r2SCAN predicts that TiMo2N3 (space group P-6m2) has a volume of 9.9 Å³ per atom.

HSE06@PBE predicts that Rb2KTaO8 (space group I-42m) has a theoretical band gap of 5.56 eV.

PBE gives a sheet of VSnS4 (on the lattice of VSnSe4) (remark: doubtful) a magnetic moment of 0.13 μB per atom.

MACE-MPA-0 (machine-learned potential) predicts that SnZr$_{2}$Sr$_{3}$O$_{9}$ (space group P4/mmm) has a lowest optical phonon at the zone centre (negative if imaginary) of -60.16 cm⁻¹.

PBEsol gives Al$_{3}$Cu$_{3}$Ni$_{2}$ (space group P4mm) (at 10 GPa) a change in volume of -5.794 %.

PBEsol gives MgAgSb (magnesium silver antimonide) (space group F$\bar{4}$3m) (remark: without LO-TO splitting) a highest zone-center phonon of 180 cm⁻¹.

PBEsol gives Ni$_{3}$CoSi$_{8}$ (space group C2/m) a shortest distance from Ni to its first shell of neighbours of 2.303 Å and a longest distance from Ni to its first shell of neighbours of 2.343 Å.

PBEsol predicts that AlTaO$_{4}$ (aluminum tantalate) (space group Cmc2$_{1}$) (remark: doubtful: it includes the strain energy of another functional's geometry) has a formation energy of -2.84 eV per atom.

PBEsol gives wurtzite InP (space group P63mc) a hole mass (harmonic mean over directions) of 0.145 m_e. In the lab, InP (P63mc) shows a hole mass of 0.25 m_e (nanostructure, in the basal plane, magneto-photoluminescence up to 29 T).

PBEsol gives Ta$_{2}$CuAgO$_{6}$ (space group R32) a density of 9.143 g/cm³, a mean distance to the nearest neighbour of 2.024 Å, a lattice constant a of 5.308 Å, a lattice constant c of 14.05 Å and a mean distance from the Ag site to its 3 nearest neighbours of 2.255 Å.

PET-OMat-S (machine-learned potential) predicts that Ir3Ga (space group P63/mmc) has a formation energy of -0.04 eV per atom.

r²SCAN+D3(BJ) predicts that ordered Hf$_{0.8}$Zr$_{0.2}$Se$_{2}$ (space group P$\bar{3}$m1) (-0.8% biaxial strain in the (0001) plane) has a volume of 24.9 Å³ per atom.

PBEsol gives B1 indium nitride (+0.8% uniaxial strain along [001]) a lowest optical phonon at the zone centre (negative if imaginary) of 251.8 cm⁻¹.

SevenNet-0 (machine-learned potential) predicts that Rb$_{3}$CsH$_{2}$Br$_{2}$ (space group I4/mmm) (remark: without LO-TO splitting) has a highest zone-center phonon of 455 cm⁻¹.

PBEsol gives AlGaNAs (space group P3m1) (+2% biaxial strain in the (0001) plane) a strain normal to the (0001) plane of -1.075 %.

GW (G₀W₀@LDA) predicts that CsCl-type cesium bromide (at 3 GPa) has a theoretical band gap of 6.87 eV. Experimentally, CsBr (Pm-3m) at ambient pressure has a band gap of 7.3 eV.

GW (G₀W₀@PBE) predicts that NaRbH$_{2}$O$_{2}$ (space group Pm) (+1% biaxial strain in the (001) plane) has a theoretical band gap of 5.24 eV.

SevenNet-0 (machine-learned potential) gives NiFe$_{3}$B$_{4}$ (space group Pmn2$_{1}$) (+2.25% biaxial strain in the (100) plane) a volume of 8.1 Å³ per atom.

PET-OMAD-S (machine-learned potential) gives ZrRbCsBr$_{3}$I$_{3}$ (space group C2) (remark: without LO-TO splitting) a highest zone-center phonon of 228 cm⁻¹.

PBE predicts that CoMnFeSn2 (space group Pbcm) has a lattice constant a of 8.980 Å, a lattice constant b of 6.536 Å and a lattice constant c of 5.585 Å.

r²SCAN+rVV10 gives t-tellurium (-2.25% biaxial strain in the (0001) plane) an energy relative to the unstrained cell of 3.419 meV/atom and a mean in-plane stress, positive in tension of -0.705 GPa.

TPSS gives CaS$_{2}$ (calcium disulfide) (space group I4/mmm) an electron effective mass of 0.60 electron masses.

PBEsol predicts that NbP (space group P-6m2) (on the lattice of MoP) has a lowest optical phonon at the zone centre (negative if imaginary) of 426.9 cm⁻¹.

MS2 gives half-Heusler SnPdZr a shear modulus (Hill average) of 63.29 GPa, a Young's modulus (Hill average) of 163.8 GPa, an elastic constant C11 of 205.7 GPa, an elastic constant C12 of 95.88 GPa and an elastic constant C44 of 69.57 GPa.